DFT results

compound & space group & case & functional & remark & result & experiment \\
\hline
ZnHgTi$_{2}$O$_{4}$Cl$_{4}$ & - & nanosheet & PBE & doubtful & electron affinity (EA) 5.41 eV & - \\
hexagonal ordered MoS$_{1.5}$Te$_{0.5}$ & P$\bar{6}$m2 & - & PBE+D3(BJ) & - & calculated electronic gap between occupied and empty levels 0.000 eV & - \\
orthorhombic ordered W$_{0.5}$Mo$_{0.5}$Te$_{2}$ & Pmma & - & r2SCAN & doubtful & electron effective mass m* 0.49 mₑ & - \\
In3Al2As5 & R3m & Hg substituting for In (site 2 of 3), 1 in 12 & r2SCAN & - & substitution energy 1.44 eV & - \\
hexagonal caesium cadmium bromide & - & (10$\bar{1}$0) face, 20.5 Å thick film & PBE & - & calculated E$_{gap}$ 2.98 eV & bulk CsCdBr3 (P63/mmc): optical gap = 4.1 eV (experimental value quoted from earlier work) \\
Mo3VS8 & Pmm2 & Re substituting for Mo (site 1 of 3), 1 in 6 & vdW-DF-C09 & - & density of states within about 0.4 eV of the Fermi energy 0.286 states/eV per atom & - \\
hexagonal TaWN$_{2}$ & P$\bar{6}$m2 & - & PET-MAD-S 1.6 (machine-learned potential) & - & V/N 10.5 Å^3/atom & - \\
hexagonal LaNiZn & P$\bar{6}$2m & (10$\bar{1}$0) face, 6.3 Å thick film & LDA & doubtful: it includes the strain energy of another functional's geometry & E$_{surf}$ 1.40 J/m^2 & - \\
trigonal GeSi$_{4}$C & P3m1 & Al dopant on a Ge site, 1 of 4 replaced & LDA & - & density of states within about 0.4 eV of the Fermi energy 0.134 states/eV per atom & - \\
tetragonal CSiO$_{4}$ & I4$_{1}$md & P dopant on an O site (1-fold site), 1 of 16 replaced & r2SCAN & - & M$_{tot}$ per cell 1 μ_B; largest on-site spin moment 0.274 μ_B & - \\
monoclinic Sn$_{2}$Pt$_{2}$S$_{3}$Se$_{5}$ & Pm & nanosheet, N = 2 layers & LDA & doubtful & IP 5.89 eV & - \\
HInO2 & Pmn21 & (100) surface, 6.7 Å film & PW91 & - & electron affinity (EA) 4.87 eV & - \\
monoclinic TiVGeSi$_{3}$ & C2 & (100) face, 8.3 Å thick film & PBE & - & ⟨d$_{NN}$⟩ 2.489 Å; extent of the slab's atomic coordinates along the surface normal 6.530 Å; shortest nearest-neighbor distance 2.434 Å & - \\
half-Heusler ScAuSn & F$\bar{4}$3m & (110) face, 4.6 Å thick film & LDA & - & electron affinity (EA) 3.72 eV & - \\
cubic sodium thallide (NaTl) & Fd$\bar{3}$m & (001) face, 3.7 Å thick film & PBE & - & work function φ 2.35 eV & - \\
monoclinic ordered Sn$_{0.4}$Ge$_{0.6}$ & C2/m & (100) face, film thickness: 18.7 Å, termination: H & PBE & - & calculated E$_{gap}$ 0.00 eV & - \\
α-stannous oxide & - & nanosheet, N = 3 layers & PBE+D3(BJ) & - & cleaving energy 0.58 J/m^2 & - \\
cubic Cs$_{2}$GeI$_{6}$ & Fm$\bar{3}$m & (111) face, 6.5 Å thick film & HSE06+D3(BJ) & - & IP 6.16 eV & - \\
rhombohedral Li$_{2}$Si & R$\bar{3}$m & In dopant on a Si site, 1 of 8 replaced & SevenNet-l3i5 (machine-learned potential) & - & substitution energy 0.48 eV & - \\
rocksalt indium(III) nitride & - & (110) face, 4.9 Å thick film & PBEsol & - & work function φ 4.68 eV & - \\
hexagonal Sr$_{2}$Ag$_{5}$Zn$_{5}$ & P6mm & Pd dopant on an Ag site (6-fold site), doped with 20% palladium & PBE & - & cell parameter a 5.722 Å; unit-cell parameter c 8.660 Å; avg. dopant–NN distance (6 neighbors) 2.751 Å; ΔV/V (per-atom volumes) -1.720 % & - \\
orthorhombic ordered SnS$_{1.5}$Te$_{0.5}$ & Imm2 & (110) face, 10.9 Å thick film & revPBE+D3(BJ) & - & IP 5.46 eV & - \\
orthorhombic WGeSi & Cmmm & (100) face, 9.3 Å thick film & MACE-MPA-0 (machine-learned potential) & - & E$_{surf}$ 1.47 J/m^2 & - \\
monoclinic ordered Sn$_{0.25}$Si$_{0.75}$O$_{2}$ & C2/m & - & PBE & - & V/N 9.0 Å^3/atom & - \\
hexagonal Nb$_{3}$VC$_{2}$N$_{2}$ & P$\bar{6}$m2 & (11$\bar{2}$0) face, 7.3 Å thick film & PBE & - & E$_{surf}$ 1.63 J/m^2 & - \\
B2 BeNi & - & - & PBEsol & - & cell parameter a 2.584 Å; density ρ 6.518 g/cm3; ⟨d$_{NN}$⟩ 2.238 Å; shortest nearest-neighbor distance 2.238 Å & a = 2.63 Å (cP2), density = 6.25 g/cm³ (B2) \\
CdI2-type magnesium iodide & P$\bar{3}$m1 & nanosheet, 1-layer slab & LDA & - & IP 6.30 eV & - \\
monoclinic PtNiCu$_{2}$ & Cm & (010) face, 4.0 Å thick film & PBEsol & - & ⟨d$_{NN}$⟩ 2.445 Å; extent of the slab's atomic coordinates along the surface normal 2.593 Å; shortest nearest-neighbor distance 2.281 Å & - \\
orthorhombic TiMoP$_{2}$ & Imm2 & (010) face, 8.2 Å thick film & SevenNet-l3i5 (machine-learned potential) & - & E$_{surf}$ 2.02 J/m^2 & - \\
Cd2ZnTe3 & I-4m2 & (100) surface, 6.7 Å film & PBEsol & - & ⟨d$_{NN}$⟩ 2.686 Å; extent of the slab's atomic coordinates along the surface normal 4.956 Å; shortest nearest-neighbor distance 2.589 Å & - \\
tetragonal Ta$_{2}$Co & I4/mcm & (101) face, 5.8 Å thick film & PBE & - & ⟨d$_{NN}$⟩ 2.525 Å; extent of the slab's atomic coordinates along the surface normal 4.224 Å; shortest nearest-neighbor distance 2.465 Å & - \\
Na3CaYSe4 & P-43m & neutral Ca-on-Y antisite, 36-atom cell & PBEsol & doubtful: the moment doesn't fit the electron count, so bands are partly filled on this k-mesh & M$_{tot}$ per cell 0.572 μ_B; largest on-site spin moment 0.033 μ_B & - \\